1. LiNi2Ga3O7 (#12): r2SCAN+U largest local moment 1.62 Bohr magnetons, magnetisation μ0M 0.00 T, spin polarization ratio at the Fermi energy (absolute value) 0.00 %, energy of the lowest non-ferromagnetic order relative to the ferromagnetic state -44 meV per magnetic atom
2. YCo2NiZn2 (Cmmm): DFT-r2SCAN bulk modulus B0 114 GPa
3. CsFeO2 (#122): DFT-HSE06 largest local moment 3.71 Bohr magnetons, magnetisation μ0M 0.00 T, energy of the lowest non-ferromagnetic order relative to the ferromagnetic state -333 meV per magnetic atom [expt.: CsFeO2 (Pbca): ordered moment 3.9 μB (for Fe, neutron powder diffraction)]
4. LaYNiS5 (C2/m), no spin: r2SCAN+rVV10 enthalpy of formation -1.61 eV atom⁻¹
5. Eu2Co4GeP3 (#99): DFT-r2SCAN shear elastic modulus 63 GPa, E 150 GPa
6. Ce3EuErN5 (#8): DFT-r2SCAN enthalpy of formation -1.68 eV atom⁻¹
7. SrRu2O4 (#131): DFT-r2SCAN theoretical density 5.27 g/cm^3, ΔE vs. competing phases 182 meV per atom, atomization energy per atom 5.22 eV atom⁻¹
8. Y2Mo3N6 (#60): DFT-r2SCAN volume 11.8 Å³ per atom
9. TiCO3 (#4): r2SCAN+U+rVV10 volume 11.4 Å³ per atom
10. BaYO(BO3) (#62): DFT-r2SCAN theoretical density 4.80 g/cm^3, ΔE vs. competing phases 48 meV per atom, atomization energy per atom 6.67 eV atom⁻¹
11. FeCrTe5 (#14): r2SCAN+rVV10 enthalpy of formation -0.18 eV atom⁻¹
12. AgGaNb2S5 (#11): r2SCAN+rVV10 theoretical density 5.05 g/cm^3, ΔE vs. competing phases 36 meV per atom, atomization energy per atom 4.90 eV atom⁻¹
13. LaSe2 (P4/nmm), no spin: r2SCAN+rVV10 enthalpy of formation -2.01 eV atom⁻¹
14. Ca2Os2O7 (#152): DFT-r2SCAN volume 12.2 Å³ per atom [expt.: Ca2Os2O7 (Imma): volume 12.22 Å³/atom (diffraction)]
15. SnRu7O16 (Cmmm), double counting: fixed, bands: pbesol, kelvin: 600: PBEsol+DMFT at 600 K with a fixed double counting, paramagnetic DMFT gap in the paramagnetic phase 0.0 eV, correlation-induced mass enhancement calculated with DMFT 1.69, DMFT electronic specific heat coefficient per formula unit 78.5 mJ/(mol K²), largest PM-state long-lived site magnetic moment along one axis calculated with DMFT 0.75 Bohr magnetons, maximum DMFT instantaneous local moment √⟨m_z²⟩ 1.70 Bohr magnetons
16. NbS3 (#11): DFT-HSE06 calculated band gap 0.00 eV [expt.: NbS3 (type II, P21/m): band gap 0.38 eV (Peierls (CDW) gap 2Δ, below the Peierls transition, resistivity)]
17. Li5NiN2 (#164): DFT-PBEsol volume 10.7 Å³ per atom
18. Co3AlO6 (#146): DFT-r2SCAN theoretical density 5.87 g/cm^3, ΔE vs. competing phases 20 meV per atom, atomization energy per atom 5.26 eV atom⁻¹
19. MnPd4H (Cmmm): DFT-r2SCAN shear elastic modulus 53 GPa, E 145 GPa
20. ZrMoN2 (#62), (110) surface: DFT-r2SCAN surface formation energy 2.15 J/m^2
21. Mg4Ga6Te13 (#217): r2SCANh calculated minimum vertical gap between the valence and conduction bands 1.42 eV, calculated band gap in the presence of spin-orbit coupling 1.41 eV, theoretical density 4.24 g/cm^3, ΔE vs. competing phases 152 meV per atom
22. Rh2Pd3Bi4 (#11): r2SCAN+rVV10 volume 20.3 Å³ per atom
23. Th3Sb4 (I-43d): r2SCAN+rVV10 volume 30.0 Å³ per atom [expt.: volume 29.51 Å³/atom (diffraction)]
24. Pt12(BF4)(PO4)(SO4)10 (#3): DFT-r2SCAN volume 13.7 Å³ per atom
25. orthorhombic Fe2N: DFT-PBEsol shear elastic modulus 108 GPa, E 285 GPa
26. Y3InN4 (#63): DFT-r2SCAN enthalpy of formation -1.44 eV atom⁻¹
27. SeO2 (Cmce): r2SCAN+rVV10 theoretical density 3.52 g/cm^3, ΔE vs. competing phases 55 meV per atom, atomization energy per atom 3.50 eV atom⁻¹ [expt.: SeO2 (selenolite, P42/mbc): density 4.16 g/cm³ (calculated from X-ray cell)]
28. LuMoO3 (#182): DFT-r2SCAN total magnetic moment per atom 0.00 μ_B/atom
29. CaBe(CO3)2 (#113): DFT-HSE06 calculated minimum vertical gap between the valence and conduction bands 7.11 eV
30. Bi3GaTe6 (#14): DFT-r2SCAN theoretical density 6.69 g/cm^3, ΔE vs. competing phases 6 meV per atom, atomization energy per atom 2.63 eV atom⁻¹
31. MgMnN2 (#82): DFT-r2SCAN volume 11.6 Å³ per atom
32. In2SiS5 (#2): r2SCAN+rVV10 volume 23.3 Å³ per atom